Calculated properties

Within PET-OMat-S (machine-learned potential), MoGe (Pm3̄m) is found to have an average volume per atom of 15 Å³ per atom. Within HSE06, MgMo₂Rh₃ (P4/mmm) is found to have an average volume per atom of 14 Å³ per atom. Within PET-OMAD-S+D3(BJ) (machine-learned potential), CuAlSTe (Cc) is found to have an average volume per atom of 21 Å³ per atom. Within rev-vdW-DF2, ZrAu₂ (I4/mmm) is found to have an average volume per atom of 19 Å³ per atom. Within HSE06, ScCoSi (P4/nmm) is found to have an average volume per atom of 15 Å³ per atom. ZrNb₂N₃ (P6̄m2) was studied in PET-OMAD-S (machine-learned potential), where its average volume per atom equals 11 Å³ per atom. Within r²SCAN+rVV10, Cu2InGaSe2Te2 (C2) (+1.5% biaxial strain in the (001) plane) is found to have an average volume per atom of 26 Å³ per atom. strontium aluminate (Pnma) was studied in r²SCAN+rVV10, where its average volume per atom equals 10 Å³ per atom. When SrAl2O4 (P21) is measured, the volume is 13.71 Å³/atom (diffraction). Within PBEsol, Ba2SbAs3Bi2 (P1) is found to have an average volume per atom of 31 Å³ per atom. PtAg₃ (Pm3̄m) (+1% strain applied along the [111] axis) was studied in r²SCAN+SOC, where its average volume per atom equals 17 Å³ per atom. Within HSE06, Ti5Cu3 (P4/mmm) is found to have an average volume per atom of 15 Å³ per atom. Within r²SCAN, Ti2Pd2GeSi (R3m) (+1.2% biaxial strain in the (0001) plane) is found to have an average volume per atom of 17 Å³ per atom.